Formula  Symmetry  System  Functional  Result  experiment
Sc8ZrP6 (scandium zirconium phosphide)  R-3, No. 148  at a pressure of 1.5 GPa  PET-OMAD-S (machine-learned potential)  elastic constant C44 55.80 GPa; Poisson's ratio (Voigt–Reuss–Hill average) 0.269; v_L (polycrystal) 6.203 km/s; speed of sound (shear waves, polycrystal) 3.487 km/s; Debye characteristic temperature from elastic data 428.3 K  -
chalcopyrite MgGeAs2  -  -  mBEEF  lowest photon energy hν with α ≥ 10 μm⁻¹ 2.076 eV; power reflection coefficient at 589 nm 38.53 %; 589 nm refractive index 4.195; imaginary refractive index (589 nm) 0.556; 193 nm refractive index 1.579; imaginary refractive index (193 nm) 2.279  -
wurtzite CdSe  P63mc  -  r2SCAN+D3(BJ)  speed of sound (shear waves, polycrystal) 1.604 km/s; Debye characteristic temperature from elastic data 176.5 K  transverse speed of sound 1.59 km/s, Debye temperature 182 K
Ru-Co-Ag compound RuCo3Ag  R3m, No. 160  -  MACE-MPA-0 (machine-learned potential)  bulk modulus B 179 GPa  -
Ti2Pt2InSb (titanium platinum indium antimonide)  I-42d, No. 122  (001)-plane biaxial strain: +2.4%  r2SCAN meta-GGA  volume 20.3 Å³/atom  -
AgCuBi2O2Se2  P-4m2, No. 115  -  TASK  orientationally averaged effective hole mass (harmonic average) 0.612 m0  -
Co-Fe-Pt-Ni compound Co2Fe2PtNi3  I4mm, No. 107  -  r2SCAN meta-GGA  electronic density of states near the Fermi level (within about 0.2 eV) 0.699 states/eV per atom; spin polarization ratio near the Fermi energy -59.73 %; maximum spin magnetic moment on a single atom 3.030 μB  -
ZrPtSSe3  Pm, No. 6  -  HSE06+D3  bulk modulus B 32 GPa  -